crystal	symmetry	case	method	remark	result	measured
MnFe2Pt4Ni4	Immm	-	DFT-PBEsol	-	volume per atom 12.6 Å3/atom	-
tetragonal AgCa2Cu3P4	P-4m2, #115	-	MACE-MPA-0 (machine-learned potential)	-	VRH shear modulus G 27.94 GPa; E_VRH 75.18 GPa; elastic stiffness constant C11 117.7 GPa; elastic stiffness constant C12 61.25 GPa; elastic stiffness constant C13 60.33 GPa; elastic stiffness constant C33 130.4 GPa	-
orthorhombic GeSb2Te4	Pbam, #55	atomically thin sheet, 1-layer	rev-vdW-DF2	-	electron affinity χ 4.03 eV	-
Hf2Cu2Ga	P4/mbm	Li substituting for Ga, 1 in 6	r2SCAN+SOC	doubtful: it includes the strain energy of another functional's geometry	substitution energy 1.76 eV	-
rhombohedral Al2Se6Zn3	R3, #146	-	HISS	-	calculated widest band gap in the vicinity of the Fermi level 3.303 eV; calculated occupied-unoccupied gap 3.303 eV	-
monoclinic PdPtZn4	C2/m, #12	(110) facet, 13.4 Å thick	DFT-PBEsol	-	WF 4.34 eV	-
trigonal CaO6Rh2	P-31m, #162	neutral Rh interstitial (Rh_{i}), cell size N_atoms = 27	HSEsol	-	net magnetic moment of the simulation cell (spin only) 9 μ_B; highest spin magnetic moment among all atomic sites 0.895 μ_B	-
monoclinic Al2O3	P21/c, #14	(010) facet, 12.0 Å thick	rigid-ion Morse (force field)	-	surface formation energy 2.02 J m-2	Al2O3 (phase not stated): mean surface energy = 0.905 J/m² (polycrystal)
Cs4BeAsP	R3m	-	DFT-PBEsol	-	⟨ε∞⟩ 5.203; directionally averaged long-wavelength refractive index 2.281	-
rhombohedral BrSbSr2	R-3m, #166	-	LAK	doubtful	me* 0.34 m0	-
monoclinic AuO	P21/c, #14	substitutional N on the O site (NO), substitution level 1/16	PBE0	-	calculated widest band gap in the vicinity of the Fermi level 1.601 eV; calculated occupied-unoccupied gap 1.601 eV; net magnetic moment of the simulation cell (spin only) 1 μ_B; highest spin magnetic moment among all atomic sites 0.663 μ_B	-
2H-YCuO2	P63/mmc	Mn substituting for Y, 1 in 8	DFT-r2SCAN	-	net magnetic moment of the simulation cell (spin only) 4 μ_B; highest spin magnetic moment among all atomic sites 3.942 μ_B	-
orthorhombic FeO3Sr2	Immm, #71	(010) facet, 7.6 Å thick	r2SCAN+rVV10	-	VBM depth below vacuum 2.18 eV	-
orthorhombic Cu2La2O5	Pbam, #55	substitutional Fe on the Cu site (FeCu), substitution level 1/8	DFT-HSE06	doubtful: it includes the strain energy of another functional's geometry	substitution energy -5.66 eV	-
Heusler YAu2In	Fm-3m	(110) surface, 9.7 Å film	SevenNet-l3i5 (machine-learned potential)	-	surface formation energy 0.64 J m-2	-
orthorhombic La2Pd2Pt	Immm, #71	(001) facet, 12.1 Å thick	DFT (LDA)	doubtful: it includes the strain energy of another functional's geometry	surface formation energy 1.59 J m-2	-
PdCu2In	P4/mmm	neutral Cu vacancy, 32-atom cell	r2SCAN+D3(BJ)-ATM	-	N(E) within ~0.4 eV of EF 0.338 states/eV per atom	-
Ga3AlP2As2	Fmm2	neutral As vacancy, 32-atom cell, from the pure elements	DFT-r2SCAN	-	energy of formation 3.76 eV	-
Co2NiAl3	P3m1	neutral Ni vacancy, 54-atom cell	DFT-r2SCAN	doubtful: the cells may differ in a second way, such as a distortion that only some of them made, so their differences needn't come from the stated change	net magnetic moment of the simulation cell (spin only) 27.24 μ_B; highest spin magnetic moment among all atomic sites 1.805 μ_B	-
orthorhombic O4SnSr2	Cmce, #64	substitutional Hf on the Sr site (HfSr), substitution level 1/8	r2SCAN+D3(BJ)	-	calculated widest band gap in the vicinity of the Fermi level 2.455 eV; calculated occupied-unoccupied gap 2.455 eV	undoped O4SnSr2 (Cmce): optical gap = 4.6 eV (roughly, at an unstated temperature, by optical absorption)
monoclinic CrPS3Te	C2/m, #12	-	rVV10	-	volume per atom 23.6 Å3/atom	-
CdGeN2	Pna21	-	DFT-HSE06	-	calculated band-gap energy 2.30 eV	-
imiterite (Ag2HgS2)	-	(010) facet, 15.7 Å thick	DFT-HSE06	-	surface formation energy 0.39 J m-2	-
monoclinic SSe3SnZr	Pm, #6	atomically thin sheet, 1-layer	DFT-r2SCAN	-	calculated band-gap energy 1.03 eV	-